Computed values

[MACE-MPA-0 (machine-learned potential)] CuCr₄AlTe₈ (F4̄3m), under uniaxial strain of +1.2% in the [110] direction: elastic strain energy = 0.618 meV per atom, tension-positive uniaxial stress = 0.648 GPa
[WC] ScCu₂GaO₄ (P3̄m1): average volume per atom = 11.8 Å^3/atom
[PBE0] InCu₇O₄ (P2/m), +3% (100) biaxial strain, out-of-plane dimension fixed: calculated energy band gap = 1.86 eV
[PET-MAD-S 1.6 (machine-learned potential)] HgSiN2 (P3m1), at 7.5 GPa: average volume per atom = 11.8 Å^3/atom
[PET-OMat-S (machine-learned potential)] Pb3CGe2 (P3m1): bulk modulus K = 42 GPa
[GGA-PBEsol] half-Heusler MgAuSn: unit cell dimension a = 6.419 angstrom, mass per unit volume = 8.538 g/cm³, nearest-neighbor distance averaged over all atoms = 2.780 angstrom, min. Sn–1NN distance = 2.780 angstrom, distance from tin to the furthest atom in its first coordination sphere = 2.780 angstrom [lab value: a = 6.41 Å (diffraction)]
[GGA-PBE] Ta₃Ru₂Rh₂Co₅ (Pmm2): electronic density of states near the Fermi level (within about 0.4 eV) = 1.014 states/eV per atom
[GGA-PBE] Hf₃NbO₈ (P4̄m2), under biaxial strain of -1.6% in the (110) plane: average volume per atom = 10.8 Å^3/atom